Calculated properties

DFT (PBEsol) gives AsOTa (P21/c) a cell volume per atom of 15.2 Å³ per atom.
DFT (PBE) gives alpha-H2Mg a cell volume per atom of 10.0 Å³ per atom. Measurements on H2Mg (P42/mnm) find a volume of 10.27 Å³/atom (diffraction).
DFT (PBE) gives InN5Sc2Y2 (I4/mmm) a cell volume per atom of 13.2 Å³ per atom.
DFT (PBEsol) predicts that Co6TaTi (P4/mmm) has a cell volume per atom of 11.2 Å³ per atom.